GGA-PBEsol predicts that VHfTi2N4 in R3m, #160 (+3% biaxial strain in the (0001) plane) has a calculated band gap of 0.00 eV.
HSE predicts that AuCu2GaTe4 in Amm2 (remark: doubtful: it includes the strain energy of another functional's geometry) has an energy relative to the I-42m order of -15.94 meV/atom.
PET-OMat-S (machine-learned potential) predicts that Hf2Te in C2/m, #12 (+3% biaxial strain in the (001) plane, other dimensions held) has an energy relative to the unstrained cell of 23.77 meV/atom and a mean in-plane stress, positive in tension of 4.786 GPa.
GFN1-xTB (tight binding) predicts that Ga4NAs3 in Cm, #8 (+0.75% shear strain between [010] and [100]) has an energy relative to the unstrained cell of 0.093 meV/atom and a shear stress of 0.192 GPa.
HSE03 gives Cu2Mg2Ba3As4 in P-3m1, #164 a calculated band gap of 0.66 eV.
HSE predicts that Mo3NbTa2 in R-3m, #166 has a bulk modulus of 241 GPa.
WC predicts that In4NiPd in P4/mmm, #123 has a density of states within about 0.2 eV of the Fermi level of 0.448 states/eV per atom.
LDA gives CoNiAl in I4mm (remark: doubtful: it includes the strain energy of another functional's geometry) an energy of formation of -0.33 eV/atom.
Experimentally, ZnS (sphalerite, F-43m) has a band gap of 3.6 eV (at Γ). PBE0 gives 10H-zinc sulphide (remark: doubtful: the k-mesh, or the interpolation on it, may be too coarse) a calculated smallest direct gap of 4.059 eV.
HSE gives ordered AlAs0.75Sb0.25 in R3m, #160 a calculated band gap of 1.27 eV.
SevenNet-l3i5 (machine-learned potential) gives Pd2Pb in P63/mmc (+2% biaxial strain in the (0001) plane, other dimensions held) an energy relative to the unstrained cell of 10.50 meV/atom and a mean in-plane stress, positive in tension of 4.244 GPa.
Experimentally, SrCl2 (Fm-3m) has a band gap of 7.5 eV. GW (G0W0 from PBE) predicts that strontium chloride in P-3m1, #164 has a calculated band gap of 7.79 eV.
SCAN+rVV10 gives ordered Hg0.4Zn0.6Se0.4S0.2Te0.4 in P1, #1 (P1 order with 59% unlike pairs) (remark: doubtful: it includes the strain energy of another functional's geometry) an energy of formation of -0.44 eV/atom.
OFR2 predicts that hexagonal Sb2Te in P-3m1, #164 (-3% uniaxial strain along [11-20]) has a density of states within about 0.2 eV of the Fermi level of 0.085 states/eV per atom.
PBEsol+U predicts that ordered CaHf0.5Ti0.5O3 in I4/m, #87 (+2.4% uniaxial strain along [100]) has an energy relative to the unstrained cell of 4.534 meV/atom and a uniaxial stress, positive in tension of 5.005 GPa.
SCAN+rVV10 gives PdPt7Sn in Imm2 a volume of 15.1 Å³/atom.
PET-OMAD-S (machine-learned potential) gives SrCa3Cu4 in P3m1 (-1% uniaxial strain along [1-100]) an energy relative to the unstrained cell of 0.428 meV/atom and a uniaxial stress, positive in tension of -0.508 GPa.
GAM gives SnCdTe2 in P4/mmm, #123 (on the lattice of PbSnTe2) an elastic Debye temperature of 150.2 K.
MACE-MPA-0 (machine-learned potential) predicts that Co6RhNi in Pmm2 has a volume of 11.4 Å³/atom.
GGA-PBEsol gives tellurium trioxide in R-3c, #167 an elastic constant C44 of 164.0 GPa, a Poisson's ratio (Hill average) of 0.120, a longitudinal speed of sound in a polycrystal of 6.106 km/s, a transverse speed of sound in a polycrystal of 4.013 km/s and an elastic Debye temperature of 576.6 K.
SevenNet-0 (machine-learned potential) gives IrKO2 in P-3m1, #164 a lowest optical phonon at the zone centre (negative if imaginary) of 52.48 cm⁻¹.
HSE gives ordered Zn0.2Cd0.8S0.8Se0.2 in P1, #1 (-0.5% uniaxial strain along [010]) a longest distance from S to its first shell of neighbours of 2.556 Å and a mean transverse strain of 0.167 %.
PBEsol+DMFT predicts that Zn3Ni2Y3 in P-62m, #189 has a largest lasting moment of a d shell in the paramagnet of 0.027 μB, a largest instantaneous moment of a d shell of 0.979 μB and a mass enhancement of the quasiparticles of 1.050.
HSE gives RbNbO3 in R3m (on the lattice of KNbO3) a bulk modulus of 136 GPa.
rVV10 gives C6H3I3 in P212121 a lowest optical phonon at the zone centre (negative if imaginary) of 19.52 cm⁻¹.
TASK gives C7H5Br2NO2 in P-1 (at 4.5 GPa) a calculated band gap of 3.09 eV.
GGA-PBEsol gives Mg4SrGe3 in P4/mmm, #123 a bulk modulus of 51 GPa.
HSE predicts that NiCoIr2Si2 in P3m1, #156 has a calculated band gap of 0.00 eV.
r²SCAN+rVV10 gives hafnium ditelluride in P63mc, #186 (+1.6% biaxial strain in the (0001) plane) (remark: doubtful: the gap is so narrow that the bands may be crossed or inverted) a calculated band gap of 0.06 eV.
When unstrained Zr3O (R-3c) is measured, a = 5.63, c = 15.592 Å (diffraction). r²SCAN gives Zr3O in R-3c, #167 (+0.75% uniaxial strain along [11-20]) a lattice constant a of 5.654 Å, a lattice constant c of 15.56 Å, a density of 6.667 g/cm³, a mean distance to the nearest neighbour of 2.268 Å, a shortest distance from O to its first shell of neighbours of 2.263 Å and a longest distance from O to its first shell of neighbours of 2.279 Å.
r²SCAN gives Pd4In2SnSb in Pm a density of states within about 0.2 eV of the Fermi level of 0.278 states/eV per atom.
In the lab, unstrained NbO2 (I41/a) shows a volume of 11.72 Å³/atom (diffraction). GGA-PBEsol gives body-centered tetragonal niobium dioxide in I41/a, #88 (-0.5% biaxial strain in the (001) plane) a volume of 11.5 Å³/atom.